Simulation summary

CuGeLa3Se7 [#173], geometry: r2SCAN-rVV10 by DD-RSH-CAM with spin-orbit coupling → computed smallest direct band-gap energy E_g,dir 2.42 eV [measured: band gap 2.0 eV (hexagonal, approximate value)]
rock-salt CoO [#225] by RPBE → V/N 9.9 Å³ per atom [measured: volume 9.71 Å³/atom (diffraction)]
Heusler Ru2SiTi by optB86b-vdW → V/N 13.3 Å³ per atom
chalcopyrite CuGaS2 by RPBE (remark: the highest of several in any direction) → Γ-point LO phonon wavenumber 354 cm^-1